{"formula": "Pb3CdI8", "sg": "#156", "xc": "HSE06 hybrid DFT", "calculated minimum direct band gap [eV]": 1.90}
{"formula": "NaTlS3", "sg": "#2", "xc": "r²SCAN+rVV10", "formation energy per atom [eV per atom]": -0.53}
{"formula": "NiSc6S5", "sg": "#12", "xc": "r2SCAN meta-GGA", "density ρ [g cm⁻³]": 3.79, "formation energy with respect to competing phases [meV per atom]": 12, "energy of cohesion [eV per atom]": 5.47, "DOS(EF) [per eV per atom]": 0.28}
{"formula": "K2GaAlSe4", "sg": "I-42m", "case": "(100) surface", "xc": "r2SCAN meta-GGA", "surface energy [J/m2]": 0.25}
{"formula": "Sr2WO4(O2)", "sg": "P21/c", "xc": "HSE06 hybrid DFT", "average volume per atom [Å3/atom]": 16.4}
{"formula": "Y2Co3GaO8", "sg": "#2", "xc": "r²SCAN, for its lowest face", "γs [J/m2]": 0.90, "Φ [eV]": 5.09}
{"formula": "Rb3Ta3W13S32", "sg": "#174", "xc": "r2SCAN meta-GGA", "formation energy per atom [eV per atom]": -1.07}
{"formula": "Ag2SiTe3", "sg": "#9", "xc": "r2SCAN meta-GGA", "formation energy per atom [eV per atom]": -0.10}
{"formula": "LaY2Al3O9", "sg": "Pnma", "xc": "HSE06 hybrid DFT", "calculated minimum direct band gap [eV]": 6.62}
{"formula": "Cs2Hf4Ti3C14Te6Se6", "sg": "#143", "xc": "a learned potential, on slabs that it relaxed and DFT didn't", "area-weighted surface energy of the Wulff shape (MLIP-relaxed slabs, no DFT relaxation) [J/m2]": 0.42, "percentage area of the dominant form in the equilibrium habit, from slabs optimised with a machine-learned interatomic potential and not DFT [%]": 75, "equilibrium morphology flatness from MLFF-optimised slabs without DFT re-optimisation": 5.97, "elongation of the equilibrium crystal shape from slabs relaxed with a machine-learned potential rather than DFT": 1, "Wulff shape sphericity (MLIP-relaxed slabs, no DFT relaxation)": 0.58}
{"formula": "LiRu9", "sg": "P-3m1", "xc": "r2SCAN meta-GGA", "total magnetic moment per atom [μB per atom]": 0.00}
{"formula": "orthorhombic NaTaO3", "sg": "Pnma", "xc": "HSE06 hybrid DFT", "calculated energy gap [eV]": 4.17, "observed": "band gap 4.0 eV (perovskite, powder, diffuse reflectance)"}